We ran G0W0+BSE on CsGeSbI$_6$ (P312, #149) and found that its E$_b$^exc of the direct-exciton ground state is 0.793 eV, its E$_X$ (lowest bright state) is 3.093 eV and its n$_{BSE}$(589 nm) is 2.431.

When fluorite calcium fluoride (-0.5% uniaxial strain parallel to [111]) is calculated with HSE06+BSE, the E$_b$^exc of the direct-exciton ground state is 1.323 eV, the E$_X$ (lowest bright state) is 8.281 eV and the n$_{BSE}$(589 nm) is 1.571. As measured, unstrained CaF2 (Fm-3m) has an exciton binding energy of 1 eV (single crystal, from exciton peak to conduction band bottom, spectra accuracy about 0.6 eV, X-ray emission/quantum yield spectra) and a refractive index of 1.434 (at 589 nm).

We ran G0W0+BSE on low cristobalite (silica) and found that its E$_b$^exc of the direct-exciton ground state is 1.383 eV and its n$_{BSE}$(589 nm) is 1.459. Experimentally, it has a refractive index of 1.485 (low-temperature cristobalite, at 589 nm, mean index). Experimentally, SiO2 (α-quartz, P3121) has an exciton binding energy of 0.6 eV (single crystal, approximate, absorption edge minus first exciton peak).

When CsTaAs$_2$O$_8$ (C2/m, #12) is calculated with HSE06+BSE, the E$_b$^exc of the direct-exciton ground state is 1.184 eV, the E$_X$ (lowest bright state) is 3.971 eV and the n$_{BSE}$(589 nm) is 1.839.

When C6H6Se6 (P21/c) is calculated with HSE06+BSE, the E$_b$^exc of the direct-exciton ground state is 0.784 eV and the E$_X$ (lowest bright state) is 2.168 eV.

When LiAuBr$_2$ (R$\bar{3}$m, #166) is calculated with G0W0+BSE, the E$_b$^exc of the direct-exciton ground state is 1.047 eV and the n$_{BSE}$(589 nm) is 1.979.

We ran HSE06+BSE on monoclinic MgTiGe2O7 (C2) and found that its E$_b$^exc of the direct-exciton ground state is 1.548 eV, its E$_X$ (lowest bright state) is 3.929 eV and its n$_{BSE}$(589 nm) is 1.986.

We ran HSE06+BSE on Ba2ZnF6 (I4/mmm) and found that its E$_b$^exc of the direct-exciton ground state is 1.649 eV, its E$_X$ (lowest bright state) is 7.141 eV, its energy at which optical absorption first reaches 10 per micrometre is 6.931 eV, its power reflection coefficient at 589 nm is 5.616 % and its index of refraction n for 589 nm light is 1.621.

When CClF$_3$ (CFC-13) (Cmc2$_1$, #36) (under 1.5 GPa) is calculated with HSE06+BSE, the E$_b$^exc of the direct-exciton ground state is 3.896 eV, the E$_X$ (lowest bright state) is 7.071 eV and the n$_{BSE}$(589 nm) is 1.547.

When CS$_2$ (carbon disulfide) (Pbcn, #60) (under 1.5 GPa) is calculated with HSE06+BSE, the E$_b$^exc of the direct-exciton ground state is 1.455 eV.

When C$_2$H$_{12}$B$_2$N$_2$ (P2$_1$/c, #14) is calculated with HSE06+BSE, the E$_b$^exc of the direct-exciton ground state is 1.343 eV, the E$_X$ (lowest bright state) is 6.506 eV and the n$_{BSE}$(589 nm) is 1.718.

We ran HSE06+BSE on LaLu$_2$TaO$_7$ (Cmcm, #63) (remark: doubtful) and found that its E$_b$^exc of the direct-exciton ground state is 0.652 eV and its E$_X$ (lowest bright state) is 4.756 eV.

When KSeO4 (P-1) is calculated with HSE06+BSE, the E$_b$^exc of the direct-exciton ground state is 3.519 eV and the E$_X$ (lowest bright state) is 4.275 eV.

We ran G0W0+BSE on nitronium nitrate (nitrogen pentoxide) (P6$_3$/mmc, #194) (under 0.5 GPa) (remark: doubtful: the reference from which the result counts may be unsound) and found that its E$_b$^exc of the direct-exciton ground state is 1.800 eV.

When CdBi$_2$O$_4$ (C2/m, #12) is calculated with HSE06+BSE, the E$_b$^exc of the direct-exciton ground state is 0.306 eV and the n$_{BSE}$(589 nm) is 2.618.

We ran HSE06+BSE on NaInHfF$_6$ (P312, #149) ((10$\bar{1}$0) plane strained biaxially by +1%) and found that its E$_b$^exc of the direct-exciton ground state is 1.216 eV, its E$_X$ (lowest bright state) is 4.407 eV and its n$_{BSE}$(589 nm) is 1.746.

We ran HSE06+BSE on Sr$_2$CaAsPO$_8$ (R3m, #160) and found that its E$_b$^exc of the direct-exciton ground state is 1.236 eV, its power reflection coefficient at 589 nm is 8.080 % and its index of refraction n for 589 nm light is 1.794.

We ran HSE06+BSE on PbMnZnF$_6$ (P312, #149) (in the BaMnZnF$_6$ lattice) and found that its E$_b$^exc of the direct-exciton ground state is 1.443 eV and its n$_{BSE}$(589 nm) is 1.646.

When Na$_2$ZnBr$_4$ (Cmmm, #65) (+2% (001) biaxial strain, out-of-plane dimension fixed) is calculated with HSE06+BSE, the E$_b$^exc of the direct-exciton ground state is 0.949 eV, the E$_X$ (lowest bright state) is 3.716 eV and the n$_{BSE}$(589 nm) is 1.968.

We ran HSE06+BSE on Al$_2$TiO$_5$ (aluminum titanate) (Pnnm, #58) and found that its E$_b$^exc of the direct-exciton ground state is 1.270 eV, its E$_X$ (lowest bright state) is 4.444 eV and its n$_{BSE}$(589 nm) is 1.899. In the lab, Al2TiO5 (Cmcm) shows a refractive index of 2.06 (at 589 nm, greatest principal value).

We ran HSE06+BSE on AlVO4 (I41/amd) and found that its E$_b$^exc of the direct-exciton ground state is 1.678 eV, its E$_X$ (lowest bright state) is 3.162 eV, its energy at which optical absorption first reaches 10 per micrometre is 3.057 eV, its power reflection coefficient at 589 nm is 13.21 % and its index of refraction n for 589 nm light is 2.142.

We ran HSE06+BSE on Sr$_2$ZrSnO$_6$ (Fm$\bar{3}$m, #225) and found that its E$_b$^exc of the direct-exciton ground state is 0.677 eV and its n$_{BSE}$(589 nm) is 2.049.

When RbLiPbF$_6$ (P312, #149) (in the RbLiGeF$_6$ lattice) is calculated with G0W0+BSE, the E$_b$^exc of the direct-exciton ground state is 2.752 eV, the E$_X$ (lowest bright state) is 4.918 eV and the n$_{BSE}$(589 nm) is 1.513.

When C$_8$H$_6$ClN (P$\bar{1}$, #2) is calculated with HSE06+BSE, the E$_b$^exc of the direct-exciton ground state is 1.764 eV, the E$_X$ (lowest bright state) is 3.639 eV and the n$_{BSE}$(589 nm) is 1.858.